Computed values

ωB97X gives Sr2Si3O8 in C2/m a calculated smallest direct gap of 10.81 eV and a median energy of the optical transitions of 19.88 eV.
DFT-LDA predicts that Zr3Ni4Ge4 in Immm (remark: doubtful: it includes the strain energy of another functional's geometry) has a formation energy of -0.80 eV/atom.
HSE06 hybrid DFT predicts that Ca3CdNb2O9 in P-3m1 (remark: doubtful) has a hole mass (harmonic mean over directions) of 1.542 m_e.
HSE12 predicts that C14H8S2 in P21/c has a calculated smallest direct gap of 3.648 eV. In experiments on it, the optical gap is 3.25 eV (powder, absorption edge in diffuse reflectance).
HSEsol gives Sc5Sb4S in I4/m a density of states within about 0.2 eV of the Fermi level of 0.209 states/eV per atom.
HSEsol gives Mn6GaGe in P4/mmm (-1% biaxial strain in the (100) plane) (remark: doubtful) an energy relative to the unstrained cell of 1.323 meV/atom and a mean in-plane stress, positive in tension of -1.478 GPa.
r2SCAN meta-GGA gives TlNbO4 in P2/c (remark: doubtful) a hole mass (harmonic mean over directions) of 1.395 m_e.
r2SCAN meta-GGA predicts that Ba2CaS3 in P-3m1 (on the lattice of Ba2SrS3) has an elastic constant C33 of 71.89 GPa, an elastic constant C44 of 29.78 GPa, a Poisson's ratio (Hill average) of 0.229, a longitudinal speed of sound in a polycrystal of 4.466 km/s, a transverse speed of sound in a polycrystal of 2.648 km/s and an elastic Debye temperature of 277.3 K.